Calculations on Pt2AlTe6 in P-31m with r²SCAN+D4 yield a net magnetization of 0.00 Bohr magnetons per atom. Calculations on BaGa2Pt3 in P6/mmm with DFT (LDA) yield an atomic volume of 18.2 Å³ per atom. Calculations on a neutral vacancy on the N sublattice in Mg2N3Nb in C2/c with r²SCAN with the RPA's correction yield a RPA-corrected E_f(V_N) of 3.39 eV. Calculations on F5MoOTl2 in I4mm with HSE06+D3 (remark: the magnetic order is undecided) yield a maximum local magnetic moment of 0.43 Bohr magnetons, a magnetization of 0.06 T and a lowest energy among non-FM spin configurations, referenced to FM of 0.0 meV per magnetic atom. Measurements on Ta3N5 (Cmcm) find a formation enthalpy of -849.8 kJ/mol (powder, high-temperature oxide melt drop solution calorimetry). Calculations on Ta3N5 in Cmcm with DFT (r2SCAN) yield a heat of formation of -1.27 eV/atom. Calculations on B2MgO4 in Pbcn (face: (1 0 0)) with DFT (r2SCAN) yield a weighted surface energy of the Wulff shape of 0.61 J m⁻², an ECS flatness of 1.52, an elongation ratio of the Wulff shape of 1.289, a formation energy of a 5 nm nanoparticle of -2.635 eV/atom and a contribution of {100} to the surface area of the equilibrium crystal shape (ECS) of 1 %. With DFT (r2SCAN), we obtain for AlB2-type Si2Yb a net magnetization of 0.00 Bohr magnetons per atom. Calculations on a (100)-oriented surface of AsIn4P3 in Amm2 with DFT (r2SCAN) yield a surface energy per unit area of 0.68 J m⁻². Calculations on a (11-1)-oriented surface of CoGe4Ni3 in Pm (without spin polarization) with DFT (PBEsol) yield a surface energy per unit area of 1.73 J m⁻². Calculations on Bi2Ge3O9 in P63/m with HSEsol yield a calculated energy gap of 4.56 eV. Calculations on Ge5STe4 in Imm2 with hybrid DFT (HSE06) yield a hole Fermi surface complexity factor (HSE06) of 3.1, a mh* in the lightest direction (HSE06) of 0.07 m_0, a largest principal hole effective mass (HSE06) of 0.89 m_0, a minimum vertical separation between the two highest valence bands near the VBM (HSE06) of 0.14 eV, an assured hole complexity factor calculated with the HSE06 hybrid functional of 3.1 and an assured m*_DOS,h (HSE06) of 0.28 m_0. With DFT (r2SCAN), we obtain for Sr2HgS3 in Fdd2 a heat of formation of -1.61 eV/atom. Calculations on Al3NZr3 in Fd-3m with hybrid DFT (HSE06) yield a net magnetization of 0.00 Bohr magnetons per atom. With DFT (LDA), we obtain for a (112)-oriented surface of Si4W3 in I4/mmm a vacuum work function of 4.51 eV. Calculations on the (001) surface of Ba2HgO2Cl2 in C2/m with band alignment (HSE06, as a correction to r²SCAN+rVV10) yield a minimum band offset relative to GaAs (HSE06) of 1.17 eV, an Ev(GaAs) − Ev (HSE06, lowest-energy facet) of 1.17 eV and a HSE06 CBO vs. GaAs at the lowest-energy facet of 2.44 eV. Calculations on a (121)-oriented surface of Ca2GeO4 in Pnma with DFT (r2SCAN) yield a surface energy per unit area of 1.11 J m⁻².